Calculations on I substituting for Te in Pb2SeTe (Pmmn) (1 in 8) with r²SCAN+rVV10 yield a computed largest eigenvalue gap in the neighborhood of the Fermi level of 0.279 eV and a computed HOMO-LUMO gap of 0.000 eV. Experimentally, undoped PbSe0.5Te0.5 (alloy, Fm-3m) has a band gap of 0.3 eV (300 K, optical gap).

With r²SCAN, we obtain for the point defect V_{Al}× (site 2 of 5) in monoclinic Al5As2Ga3P6 (No. 6) (calculated in a cell of 32 atoms) a computed largest eigenvalue gap in the neighborhood of the Fermi level of 1.542 eV and a computed HOMO-LUMO gap of 0.000 eV.

Calculations on BaMnS2O8 (R-3) with HSE yield a computed largest eigenvalue gap in the neighborhood of the Fermi level of 6.261 eV, a computed HOMO-LUMO gap of 6.261 eV and a largest single-site spin moment (m_max) of 4.499 μB.

With r²SCAN, we obtain for the point defect Cl_{Se} (site 1 of 5) in triclinic Hf3S3Se5Zr (No. 1) (substitution level 1/10) a computed largest eigenvalue gap in the neighborhood of the Fermi level of 0.732 eV and a computed HOMO-LUMO gap of 0.000 eV.

With HSE06@PBE, we obtain for the point defect N_{O} (1-fold site) in tetragonal MoO5P (No. 85) (dopant: N, 10%) (remark: doubtful) a computed largest eigenvalue gap in the neighborhood of the Fermi level of 2.024 eV.

With HSE, we obtain for the point defect O_{S} (4-fold site) in hexagonal S2SnZn (No. 186) (dopant: O, 25%) a computed largest eigenvalue gap in the neighborhood of the Fermi level of 1.350 eV and a computed HOMO-LUMO gap of 1.350 eV.

Calculations on Ca6Sn2O (Fm-3m) with DD-RSH-CAM yield a computed largest eigenvalue gap in the neighborhood of the Fermi level of 0.584 eV and a computed HOMO-LUMO gap of 0.584 eV.

With HSE, we obtain for Br substituting for Se in RbLaSe2 (R-3m) (3.12% Br) a computed largest eigenvalue gap in the neighborhood of the Fermi level of 2.976 eV and a computed HOMO-LUMO gap of 0.000 eV.